Relaxed structures from a DFT study of Ta on Zn's site in ZnS (F-43m)

They can include metastable forms and reference structures, such as a clean host or a free molecule. Learned potentials proposed many of the starting structures, and made any amorphous part.

A periodic cell (S27TaZn26, charge -3, atomic moments summing to 1.3 μB), relaxed in r2SCAN with forces of up to 0.14 eV/Å left:
54
Lattice="-8.0852 0 8.0852 0 8.0852 8.0852 -8.0852 8.0852 0" pbc="T T T"
Zn -2.059 1.971 0.703
S -4.086 4.071 4.024
S -6.755 6.761 3.999
S -9.471 9.443 4.063
Zn -8.03 2.792 5.241
Zn -2.723 2.738 5.38
Zn -5.457 5.425 5.382
Zn -8.098 8.099 5.372
Zn -2.288 7.792 5.685
S -6.748 4.025 6.717
S -9.464 6.723 6.699
S -4.222 6.72 6.736
S -12.15 9.444 6.708
S -6.76 9.448 6.718
S -9.398 12.126 6.666
Zn -2.019 6.127 7.457
Zn -8.116 5.385 8.052
Zn -10.8 8.094 8.057
Zn -5.441 8.09 8.079
Zn -8.107 10.806 8.059
Zn -13.453 10.818 8.154
S -14.82 9.371 9.343
S -12.179 6.743 9.379
S -6.756 6.697 9.419
S -9.46 9.448 9.406
S -12.078 12.155 9.364
S -6.76 12.161 9.4
S -9.443 4.117 9.455
S -4.186 9.372 9.54
S -9.472 14.831 9.594
Zn -8.093 2.623 10.673
Zn -10.832 5.426 10.722
Zn -8.096 8.087 10.709
Zn -13.443 13.388 10.713
Zn -13.463 8.165 10.758
Zn -10.922 10.779 10.781
Zn -5.447 10.814 10.765
Zn -8.108 13.49 10.757
Zn -10.853 16.133 10.853
S -9.374 6.668 12.003
S -9.474 12.161 12.05
S -6.743 9.411 12.093
S -14.786 12.023 12.06
S -12.083 9.329 12.151
S -12.19 14.766 12.166
Zn -16.083 13.427 13.37
Zn -13.362 10.764 13.452
Zn -10.861 13.377 13.514
Zn -13.503 16.138 13.49
S -9.653 9.84 14.454
S -14.863 14.811 14.799
S -12.115 12.053 14.881
Ta -8.536 8.279 15.9
Zn -13.465 13.454 16.041

A periodic cell (S27TaZn26, charge -1, atomic moments summing to 1.3 μB), relaxed in r2SCAN with forces of up to 0.16 eV/Å left:
54
Lattice="-8.0852 0 8.0852 0 8.0852 8.0852 -8.0852 8.0852 0" pbc="T T T"
Zn -2.873 2.813 0.07
S -4.022 4.051 4.002
S -6.742 6.715 4.001
S -9.412 9.432 4.012
Zn -5.39 5.389 5.349
Zn -2.855 7.995 5.252
Zn -2.685 2.697 5.354
Zn -8.065 8.075 5.357
Zn -7.492 2.085 5.951
S -9.419 6.737 6.711
S -4.047 6.683 6.728
S -12.109 9.436 6.712
S -6.719 9.424 6.711
S -9.414 12.122 6.701
S -6.648 4.092 6.758
Zn -8.068 5.393 8.037
Zn -10.773 8.091 8.053
Zn -5.375 8.077 8.059
Zn -13.43 10.8 8.126
Zn -8.067 10.781 8.065
Zn -10.718 13.484 8.086
S -9.445 4.059 9.4
S -6.727 6.724 9.408
S -12.151 6.751 9.391
S -14.867 9.434 9.358
S -9.418 9.428 9.404
S -12.054 12.12 9.446
S -6.741 12.127 9.421
S -9.349 14.821 9.405
S -4.055 9.403 9.45
Zn -8.07 2.706 10.73
Zn -10.785 5.428 10.731
Zn -5.34 5.403 10.743
Zn -13.556 8.098 10.699
Zn -8.059 8.107 10.744
Zn -10.725 16.13 10.744
Zn -10.689 10.823 10.84
Zn -5.388 10.789 10.758
Zn -8.144 13.395 10.829
S -6.63 9.364 12.048
S -12.204 9.45 12.014
S -9.437 6.748 12.084
S -14.821 12.155 12.081
S -12.055 14.78 12.11
S -9.316 12.018 12.225
Zn -13.477 10.801 13.429
Zn -10.696 13.392 13.423
Zn -13.416 16.103 13.45
Zn -8.071 5.428 13.451
S -9.957 9.665 14.568
S -12.217 12.21 14.791
S -14.874 14.888 14.806
Ta -8.438 8.448 15.797
Zn -13.567 13.543 16.135

A periodic cell (S27TaZn26, charge -2, atomic moments summing to 0.6 μB), relaxed in r2SCAN with forces of up to 0.18 eV/Å left:
54
Lattice="-8.0852 0 8.0852 0 8.0852 8.0852 -8.0852 8.0852 0" pbc="T T T"
Zn -2.193 2.117 0.524
S -4.07 4.063 4.028
S -6.758 6.778 3.992
S -9.445 9.447 4.046
Zn -7.958 2.85 5.236
Zn -5.432 5.44 5.34
Zn -2.703 2.73 5.383
Zn -8.083 8.11 5.386
Zn -2.111 7.377 6.02
S -6.72 4.083 6.729
S -9.44 6.743 6.728
S -12.129 9.447 6.732
S -6.735 9.442 6.74
S -4.163 6.647 6.806
S -9.445 12.138 6.754
Zn -5.422 2.685 8.104
Zn -8.11 5.398 8.086
Zn -10.786 8.091 8.093
Zn -5.427 8.09 8.105
Zn -8.084 10.789 8.087
Zn -10.789 13.49 8.166
S -12.178 6.766 9.41
S -14.897 9.422 9.367
S -9.441 9.443 9.443
S -6.749 12.172 9.405
S -9.426 14.929 9.355
S -9.417 4.103 9.491
S -6.752 6.716 9.453
S -4.146 9.369 9.544
S -12.148 12.098 9.459
Zn -10.832 5.43 10.733
Zn -8.118 13.594 10.669
Zn -8.106 8.088 10.786
Zn -13.491 8.213 10.756
Zn -16.128 10.801 10.778
Zn -5.43 10.822 10.756
Zn -13.489 13.458 10.812
Zn -10.781 16.119 10.808
Zn -10.838 10.744 10.865
S -9.392 6.639 12.047
S -9.425 12.232 12.024
S -12.121 9.367 12.143
S -6.707 9.424 12.099
S -14.78 12.086 12.175
S -12.138 14.794 12.176
Zn -13.331 10.777 13.488
Zn -10.819 13.396 13.534
Zn -16.112 13.48 13.488
Zn -13.499 16.147 13.514
S -9.718 9.845 14.253
S -12.06 12.061 14.921
S -14.854 14.853 14.868
Ta -8.521 8.573 15.654
Zn -13.442 13.469 16.073

A periodic cell (S64TaZn63, charge +3), relaxed in r2SCAN:
128
Lattice="-10.7802 0 10.7802 0 10.7802 10.7802 -10.7802 10.7802 0" pbc="T T T"
Zn -5.389 5.39 0
Zn -2.807 2.81 0.113
Zn -7.978 7.979 0.105
Zn -5.422 2.715 2.713
Zn -8.069 5.366 2.712
Zn -2.714 5.426 2.713
Zn -5.364 8.072 2.712
Zn -2.805 0.11 2.805
Zn -0.111 2.809 2.807
Zn -10.675 7.977 2.805
Zn -7.976 10.674 2.804
S -4.04 4.04 4.04
S -6.74 6.74 4.042
S -9.437 9.436 4.068
S -12.123 12.125 4.069
Zn -5.39 0.002 5.39
Zn -8.07 2.716 5.361
Zn -2.712 2.716 5.421
Zn -10.781 5.39 5.392
Zn -5.391 5.391 5.39
Zn 0 5.391 5.389
Zn -13.471 8.091 5.415
Zn -8.069 8.072 5.419
Zn -2.713 8.072 5.362
Zn -10.78 10.782 5.441
Zn -5.39 10.782 5.391
Zn -8.088 13.473 5.415
S -6.741 4.04 6.741
S -9.446 6.737 6.736
S -4.041 6.74 6.74
S -12.13 9.43 6.746
S -6.736 9.445 6.736
S -14.825 12.115 6.737
S -9.429 12.13 6.745
S -12.115 14.825 6.738
Zn -7.976 0.111 7.975
Zn -10.67 2.808 7.975
Zn -0.106 7.979 7.977
Zn -2.807 10.674 7.974
Zn -5.361 2.716 8.069
Zn -13.472 5.417 8.089
Zn -8.069 5.424 8.068
Zn -2.712 5.366 8.069
Zn -16.147 8.091 8.09
Zn -10.776 8.095 8.093
Zn -5.42 8.071 8.069
Zn -13.468 10.786 8.093
Zn -8.093 10.777 8.093
Zn -10.784 13.469 8.093
Zn -5.416 13.474 8.089
Zn -8.09 16.15 8.09
S -9.437 4.069 9.437
S -12.13 6.745 9.431
S -6.736 6.736 9.446
S -14.815 9.43 9.431
S -9.434 9.434 9.435
S -4.068 9.436 9.437
S -17.492 12.124 9.438
S -12.126 12.126 9.435
S -6.745 12.13 9.43
S -14.824 14.825 9.447
S -9.43 14.815 9.43
S -12.124 17.493 9.438
Zn -7.975 2.809 10.67
Zn -2.804 7.979 10.675
Zn -10.781 5.444 10.78
Zn -5.392 5.39 10.781
Zn -13.468 8.095 10.784
Zn -8.093 8.095 10.776
Zn -16.12 10.782 10.78
Zn -10.781 10.782 10.78
Zn -5.441 10.782 10.78
Zn -13.468 13.469 10.777
Zn -8.093 13.469 10.784
Zn -10.78 16.121 10.78
Ta -10.778 21.544 10.784
S -12.125 4.07 12.125
S -14.826 6.737 12.115
S -9.431 6.745 12.131
S -17.493 9.436 12.124
S -12.126 9.434 12.126
S -6.745 9.429 12.13
S -20.243 12.101 12.098
S -14.816 12.13 12.132
S -9.434 12.126 12.126
S -4.069 12.125 12.124
S -17.52 14.82 12.147
S -12.131 14.815 12.131
S -6.737 14.825 12.115
S -14.823 17.517 12.144
S -9.437 17.493 12.124
S -12.113 20.234 12.111
Zn -8.089 5.418 13.472
Zn -10.785 8.095 13.467
Zn -5.414 8.091 13.471
Zn -13.469 10.778 13.468
Zn -8.093 10.786 13.467
Zn -16.146 13.473 13.473
Zn -10.777 13.469 13.468
Zn -13.472 16.149 13.471
S -12.115 6.737 14.826
S -14.825 9.446 14.825
S -9.431 9.43 14.816
S -17.519 12.145 14.823
S -12.131 12.13 14.816
S -6.737 12.115 14.826
S -20.194 14.821 14.822
S -14.825 14.826 14.825
S -9.446 14.825 14.824
S -17.515 17.516 14.826
S -12.144 17.516 14.825
S -14.822 20.196 14.823
Zn -8.09 8.091 16.147
Zn -10.781 10.782 16.119
Zn -13.472 13.474 16.145
Zn -16.171 16.173 16.171
S -12.124 9.437 17.494
S -14.822 12.147 17.52
S -9.438 12.124 17.493
S -17.516 14.826 17.516
S -12.147 14.819 17.521
S -20.197 17.517 17.518
S -14.826 17.516 17.516
S -17.519 20.196 17.519
S -12.094 12.098 20.248
S -14.82 14.82 20.195
S -17.518 17.517 20.198
S -20.23 20.234 20.229

A periodic cell (S64TaZn63, charge +1, atomic moments summing to 1.4 μB), relaxed in r2SCAN:
128
Lattice="-10.7802 0 10.7802 0 10.7802 10.7802 -10.7802 10.7802 0" pbc="T T T"
Zn -2.744 2.748 0.027
Zn -5.39 5.391 0.011
Zn -8.035 8.038 0.025
Ta -10.78 10.778 0.001
Zn -2.745 0.03 2.745
Zn -5.398 2.702 2.701
Zn -0.026 2.748 2.744
Zn -8.08 5.384 2.7
Zn -2.701 5.4 2.7
Zn -10.755 8.038 2.745
Zn -5.383 8.081 2.701
Zn -8.036 10.759 2.745
S -4.042 4.042 4.042
S -6.738 6.737 4.042
S -9.434 9.435 4.046
S -12.124 12.126 4.047
Zn -5.39 0.011 5.39
Zn -8.08 2.702 5.383
Zn -2.701 2.702 5.398
Zn -10.77 5.391 5.39
Zn -5.39 5.391 5.39
Zn -0.01 5.391 5.39
Zn -13.474 8.088 5.401
Zn -8.08 8.081 5.397
Zn -2.701 8.081 5.383
Zn -10.78 10.782 5.408
Zn -5.39 10.771 5.39
Zn -8.086 13.476 5.401
S -6.738 4.042 6.739
S -9.432 6.739 6.74
S -4.042 6.737 6.738
S -12.128 9.432 6.74
S -6.74 9.432 6.74
S -14.821 12.128 6.739
S -9.432 12.128 6.741
S -12.128 14.82 6.74
Zn -8.035 0.03 8.035
Zn -10.754 2.748 8.036
Zn -0.026 8.038 8.034
Zn -2.745 10.759 8.036
Zn -5.383 2.702 8.079
Zn -13.474 5.402 8.086
Zn -8.08 5.399 8.08
Zn -2.701 5.384 8.08
Zn -16.16 8.088 8.087
Zn -10.778 8.09 8.087
Zn -5.397 8.081 8.079
Zn -13.473 10.784 8.087
Zn -8.088 10.78 8.088
Zn -10.783 13.474 8.088
Zn -5.401 13.476 8.086
Zn -8.087 16.162 8.087
S -9.436 4.048 9.436
S -12.129 6.741 9.432
S -6.739 6.739 9.433
S -14.82 9.432 9.433
S -9.433 9.432 9.433
S -4.046 9.435 9.434
S -17.514 12.126 9.436
S -12.127 12.126 9.433
S -6.741 12.128 9.432
S -14.82 14.82 9.432
S -9.432 14.819 9.433
S -12.126 17.514 9.435
Zn -8.036 2.748 10.753
Zn -10.781 5.413 10.78
Zn -5.39 5.391 10.77
Zn -2.746 8.038 10.754
Zn -13.473 8.09 10.783
Zn -8.087 8.089 10.778
Zn -16.153 10.782 10.781
Zn -10.78 10.782 10.78
Zn -5.408 10.782 10.779
Zn -13.473 13.474 10.778
Zn -8.088 13.474 10.782
Zn -10.78 16.155 10.78
S -12.125 4.048 12.125
S -14.821 6.739 12.128
S -9.431 6.741 12.129
S -17.515 9.435 12.127
S -12.127 9.432 12.128
S -6.74 9.432 12.128
S -14.819 12.128 12.129
S -9.433 12.126 12.128
S -4.047 12.126 12.125
S -17.508 14.832 12.137
S -12.128 14.819 12.128
S -6.74 14.819 12.129
S -14.832 17.508 12.136
S -9.434 17.514 12.126
S -20.181 12.162 12.159
S -12.161 20.182 12.16
Zn -8.086 5.402 13.474
Zn -10.783 8.089 13.473
Zn -5.401 8.088 13.474
Zn -13.472 10.78 13.472
Zn -8.087 10.784 13.473
Zn -16.16 13.476 13.474
Zn -10.778 13.474 13.472
Zn -13.474 16.162 13.473
S -12.128 6.739 14.822
S -14.82 9.432 14.821
S -9.432 9.432 14.82
S -17.508 12.137 14.833
S -12.129 12.128 14.82
S -6.739 12.128 14.822
S -20.204 14.832 14.833
S -14.823 14.823 14.823
S -9.432 14.819 14.821
S -17.517 17.517 14.823
S -12.136 17.508 14.833
S -14.832 20.205 14.832
Zn -8.087 8.088 16.16
Zn -10.781 10.782 16.152
Zn -13.474 13.476 16.16
Zn -16.171 16.172 16.17
S -12.127 9.436 17.515
S -14.833 12.137 17.508
S -9.436 12.126 17.514
S -17.517 14.823 17.518
S -12.137 14.832 17.508
S -20.204 17.508 17.509
S -14.823 17.517 17.518
S -17.508 20.205 17.509
S -12.159 12.162 20.182
S -14.832 14.832 20.204
S -17.508 17.508 20.205
S -20.18 20.182 20.18

A periodic cell (S64TaZn63, charge -1, atomic moments summing to 1.3 μB), relaxed in r2SCAN:
128
Lattice="-10.7802 0 10.7802 0 10.7802 10.7802 -10.7802 10.7802 0" pbc="T T T"
Zn -2.757 2.797 0.054
Zn -2.7 5.399 2.706
Zn -2.752 0.043 2.796
Zn -10.733 8.035 2.788
S -4.05 4.035 4.04
S -6.737 6.729 4.036
S -9.405 9.436 4.068
S -12.115 12.148 4.068
Zn -2.699 2.701 5.398
Zn -5.388 5.39 5.392
Zn -8.068 8.086 5.403
Zn -2.709 8.076 5.365
Zn -10.773 10.78 5.399
S -6.737 4.034 6.735
S -9.43 6.73 6.737
S -4.045 6.73 6.734
S -12.125 9.425 6.739
S -6.734 9.429 6.722
S -14.827 12.119 6.738
S -9.415 12.121 6.736
S -12.122 14.81 6.731
Zn -10.722 2.8 8.032
Zn -8.062 5.405 8.092
Zn -2.714 5.365 8.08
Zn -10.77 8.085 8.087
Zn -5.424 8.069 8.084
Zn -18.843 10.778 8.066
Zn -13.472 10.779 8.084
Zn -8.059 10.773 8.084
Zn -16.172 13.473 8.091
Zn -10.768 13.469 8.078
Zn -2.156 10.347 8.564
S -9.4 4.066 9.443
S -12.122 6.731 9.431
S -6.733 6.712 9.447
S -14.821 9.422 9.428
S -9.418 9.425 9.432
S -4.18 9.395 9.429
S -17.522 12.115 9.434
S -12.119 12.119 9.429
S -6.728 12.126 9.43
S -14.83 14.804 9.436
S -9.413 14.807 9.427
S -12.066 17.424 9.36
Zn -2.091 8.623 10.271
Ta -0.23 10.635 10.619
Zn -10.771 5.397 10.785
Zn -13.47 8.081 10.779
Zn -8.061 8.082 10.78
Zn -16.162 10.78 10.78
Zn -10.769 10.772 10.774
Zn -5.402 10.759 10.776
Zn -18.864 13.47 10.799
Zn -13.466 13.477 10.775
Zn -8.073 13.461 10.767
Zn -10.776 16.144 10.777
Zn -16.112 16.209 10.83
Zn -5.398 16.17 10.775
S -14.827 6.734 12.122
S -9.417 6.73 12.131
S -17.521 9.428 12.117
S -12.12 9.424 12.123
S -6.735 9.42 12.143
S -20.243 12.068 12.085
S -14.811 12.119 12.122
S -9.426 12.119 12.123
S -4.04 12.123 12.13
S -17.496 14.803 12.122
S -12.122 14.811 12.13
S -6.739 14.818 12.126
S -9.434 17.515 12.125
S -14.735 17.556 12.055
S -12.117 4.066 12.157
S -12.168 20.172 12.373
Zn -13.522 16.197 13.429
Zn -16.104 18.801 13.395
Zn -16.172 8.089 13.474
Zn -10.771 8.077 13.47
Zn -18.854 10.79 13.481
Zn -13.467 10.774 13.476
Zn -8.076 10.767 13.466
Zn -21.543 13.45 13.454
Zn -16.153 13.475 13.482
Zn -10.783 13.471 13.471
Zn -5.395 13.469 13.471
Zn -18.835 16.156 13.462
Zn -8.086 16.166 13.472
S -12.117 6.723 14.817
S -14.827 9.429 14.809
S -9.413 9.418 14.812
S -17.481 12.102 14.822
S -12.121 12.124 14.814
S -6.741 12.124 14.824
S -20.178 14.778 14.787
S -14.791 14.796 14.82
S -9.433 14.819 14.821
S -17.479 17.497 14.796
S -12.138 17.492 14.837
S -14.852 20.191 14.843
Zn -10.772 10.775 16.14
Zn -21.548 16.116 16.123
Zn -16.151 16.139 16.147
Zn -18.829 18.839 16.126
Zn -16.101 10.809 16.23
Zn -5.398 10.772 16.17
Zn -18.83 13.448 16.154
Zn -13.517 13.409 16.213
Zn -8.086 13.474 16.167
Zn -10.785 16.169 16.168
Zn -13.475 18.86 16.169
S -12.062 9.358 17.424
S -20.138 17.425 17.434
S -9.435 12.124 17.517
S -17.472 14.774 17.506
S -12.138 14.834 17.494
S -14.825 17.507 17.513
S -17.517 20.197 17.509
S -14.712 12.021 17.59
Zn -21.526 18.74 18.741
Zn -16.095 13.382 18.813
Zn -18.822 16.114 18.84
Zn -13.473 16.168 18.862
Zn -16.165 18.857 18.858
S -20.19 20.119 20.115
S -12.158 12.392 20.178
S -14.85 14.838 20.195
S -17.516 17.503 20.199
Zn -18.845 18.845 21.555

A periodic cell (S64TaZn63, atomic moments summing to 1.9 μB), relaxed in r2SCAN:
128
Lattice="-10.7802 0 10.7802 0 10.7802 10.7802 -10.7802 10.7802 0" pbc="T T T"
Zn -5.41 5.411 0
Zn -8.074 8.076 0.009
Zn -2.775 2.77 0.054
Zn -5.394 2.695 2.701
Zn -8.084 5.388 2.696
Zn -2.695 5.392 2.7
Zn -10.771 8.076 2.707
Zn -5.387 8.082 2.697
Zn -13.464 10.765 2.697
Zn -8.071 10.774 2.709
S -4.042 4.039 4.043
S -6.736 6.733 4.045
S -12.126 12.124 4.043
S -9.427 9.427 4.051
Zn -5.39 0 5.391
Zn -8.079 2.695 5.385
Zn -10.78 5.411 5.37
Zn -5.39 5.389 5.391
Zn 0.001 5.389 5.391
Zn -13.476 8.086 5.391
Zn -8.084 8.082 5.394
Zn -2.695 8.077 5.385
Zn -10.779 10.779 5.39
Zn -5.41 10.778 5.371
Zn -13.474 13.474 5.39
Zn -8.085 13.475 5.391
S -6.737 4.039 6.738
S -9.432 6.732 6.739
S -4.041 6.734 6.739
S -12.127 9.43 6.739
S -6.735 9.428 6.739
S -14.822 12.124 6.738
S -9.432 12.125 6.738
S -12.126 14.82 6.738
Zn -10.725 2.771 8.004
Zn -2.775 10.717 8.005
Zn -13.479 5.398 8.082
Zn -8.079 5.393 8.085
Zn -16.17 8.086 8.085
Zn -10.78 8.085 8.084
Zn -5.395 8.078 8.085
Zn -18.863 10.765 8.097
Zn -13.475 10.78 8.086
Zn -8.085 10.779 8.084
Zn -16.17 13.474 8.087
Zn -10.779 13.475 8.086
Zn -5.397 13.477 8.081
Zn -13.473 16.17 8.087
Zn -8.085 16.17 8.085
S -9.422 4.043 9.44
S -12.128 6.735 9.432
S -6.737 6.733 9.435
S -14.822 9.43 9.433
S -9.432 9.43 9.433
S -4.049 9.417 9.441
S -17.518 12.124 9.434
S -12.126 12.124 9.434
S -6.737 12.125 9.433
S -14.822 14.82 9.434
S -9.432 14.82 9.434
S -12.126 17.516 9.434
Zn -10.781 5.394 10.779
Zn -13.476 8.085 10.781
Zn -8.085 8.084 10.779
Zn -16.171 10.779 10.782
Zn -10.78 10.78 10.781
Zn -5.395 10.781 10.78
Zn -18.864 13.463 10.797
Zn -13.474 13.475 10.781
Zn -8.085 13.476 10.781
Zn -16.17 16.169 10.781
Zn -10.779 16.172 10.782
Zn -13.464 18.863 10.797
S -12.12 4.043 12.138
S -14.821 6.732 12.128
S -9.432 6.735 12.128
S -17.51 9.427 12.133
S -12.127 9.43 12.128
S -6.739 9.429 12.128
S -20.207 12.09 12.134
S -14.822 12.125 12.129
S -9.432 12.125 12.129
S -4.048 12.117 12.139
S -17.518 14.821 12.128
S -12.127 14.82 12.129
S -6.735 14.82 12.128
S -14.824 17.515 12.129
S -9.428 17.51 12.132
S -12.095 20.208 12.131
Zn -8.085 5.391 13.475
Zn -10.781 8.084 13.475
Zn -5.391 8.085 13.476
Zn -13.476 10.78 13.475
Zn -8.085 10.78 13.475
Zn -21.544 13.463 13.477
Zn -16.17 13.475 13.475
Zn -10.78 13.476 13.476
Zn -13.475 16.17 13.475
S -12.126 6.733 14.823
S -14.822 9.428 14.825
S -9.432 9.429 14.821
S -17.517 12.137 14.823
S -12.128 12.125 14.823
S -6.737 12.123 14.823
S -20.212 14.821 14.823
S -14.826 14.824 14.819
S -9.432 14.82 14.825
S -17.519 17.516 14.822
S -12.138 17.519 14.821
S -14.824 20.211 14.823
Zn -8.085 8.085 16.17
Zn -10.781 10.781 16.165
Zn -13.479 13.477 16.163
Zn -16.171 16.172 16.169
S -12.119 9.417 17.511
S -14.859 12.131 17.481
S -9.421 12.117 17.512
S -17.522 14.824 17.515
S -12.134 14.856 17.482
S -20.212 17.515 17.517
S -14.826 17.52 17.515
S -17.517 20.211 17.517
Zn -21.544 18.863 18.877
S -12.358 12.347 19.981
S -14.859 14.856 20.206
S -17.52 17.519 20.203
S -20.21 20.209 20.246
Ta -10.991 10.988 21.35

A periodic cell (S64TaZn63, charge +2, atomic moments summing to 0.7 μB), relaxed in r2SCAN with forces of up to 0.13 eV/Å left:
128
Lattice="-10.7802 0 10.7802 0 10.7802 10.7802 -10.7802 10.7802 0" pbc="T T T"
Zn -5.388 5.391 0.017
Zn -2.772 2.773 0.073
Zn -8.002 8.006 0.072
Zn -5.411 2.707 2.712
Zn -8.079 5.376 2.711
Zn -2.701 5.412 2.713
Zn -5.369 8.079 2.714
Zn -2.774 0.071 2.769
Zn -0.072 2.776 2.771
Zn -10.714 8.009 2.769
Zn -8.008 10.716 2.766
S -4.041 4.042 4.043
S -6.738 6.738 4.043
S -9.44 9.44 4.048
S -12.119 12.119 4.05
Zn -5.39 0.011 5.39
Zn -8.079 2.705 5.383
Zn -2.701 2.705 5.398
Zn -10.773 5.391 5.39
Zn -5.39 5.391 5.39
Zn -0.007 5.391 5.39
Zn -13.474 8.09 5.404
Zn -8.08 8.079 5.396
Zn -2.701 8.079 5.385
Zn -10.78 10.782 5.425
Zn -5.39 10.772 5.39
Zn -8.087 13.474 5.404
S -6.739 4.042 6.738
S -9.439 6.742 6.732
S -4.042 6.738 6.738
S -12.129 9.43 6.741
S -6.745 9.436 6.731
S -14.817 12.124 6.733
S -9.43 12.129 6.742
S -12.123 14.819 6.734
Zn -8.006 0.07 8.012
Zn -10.709 2.775 8.01
Zn -0.068 8.009 8.012
Zn -2.773 10.715 8.015
Zn -5.371 2.707 8.069
Zn -13.476 5.407 8.09
Zn -8.08 5.411 8.067
Zn -2.702 5.377 8.069
Zn -16.153 8.087 8.089
Zn -10.778 8.091 8.089
Zn -5.412 8.078 8.066
Zn -13.471 10.785 8.089
Zn -8.09 10.778 8.088
Zn -10.784 13.472 8.089
Zn -5.406 13.477 8.09
Zn -8.086 16.156 8.09
S -9.436 4.062 9.431
S -12.13 6.742 9.431
S -6.742 6.738 9.429
S -14.816 9.43 9.432
S -9.434 9.432 9.433
S -4.067 9.434 9.429
S -17.495 12.126 9.431
S -12.127 12.126 9.433
S -6.744 12.129 9.43
S -14.82 14.822 9.431
S -9.43 14.816 9.431
S -12.124 17.499 9.433
Zn -8.008 2.774 10.707
Zn -2.779 8.007 10.709
Zn -10.781 5.428 10.78
Zn -5.392 5.392 10.763
Zn -13.471 8.09 10.785
Zn -8.089 8.09 10.775
Zn -16.134 10.782 10.78
Zn -10.78 10.781 10.78
Zn -5.426 10.782 10.78
Zn -13.472 13.473 10.775
Zn -8.088 13.473 10.785
Zn -10.78 16.137 10.78
Ta -10.78 21.548 10.782
S -12.125 4.062 12.13
S -14.819 6.738 12.132
S -9.43 6.742 12.13
S -17.494 9.434 12.132
S -12.127 9.432 12.128
S -6.744 9.43 12.13
S -20.188 12.147 12.101
S -14.816 12.129 12.131
S -9.434 12.126 12.128
S -4.066 12.126 12.13
S -17.509 14.831 12.134
S -12.13 14.816 12.13
S -6.741 14.822 12.131
S -14.835 17.507 12.136
S -9.437 17.499 12.128
S -12.168 20.189 12.11
Zn -8.085 5.407 13.471
Zn -10.783 8.091 13.472
Zn -5.408 8.087 13.472
Zn -13.471 10.778 13.472
Zn -8.09 10.785 13.472
Zn -16.155 13.477 13.471
Zn -10.777 13.472 13.472
Zn -13.476 16.156 13.47
S -12.121 6.742 14.829
S -14.816 9.436 14.829
S -9.431 9.43 14.82
S -17.512 12.138 14.826
S -12.13 12.129 14.82
S -6.743 12.123 14.829
S -20.201 14.825 14.825
S -14.823 14.823 14.825
S -9.437 14.818 14.827
S -17.518 17.516 14.826
S -12.14 17.512 14.825
S -14.829 20.202 14.826
Zn -10.781 10.782 16.136
Zn -8.087 8.09 16.157
Zn -13.474 13.474 16.157
Zn -16.171 16.171 16.171
S -12.12 9.441 17.513
S -14.829 12.138 17.516
S -9.442 12.119 17.511
S -17.517 14.823 17.516
S -12.14 14.825 17.517
S -20.201 17.512 17.516
S -14.823 17.516 17.516
S -17.512 20.202 17.515
S -12.151 12.144 20.244
S -14.831 14.83 20.208
S -17.505 17.506 20.206
S -20.174 20.188 20.232
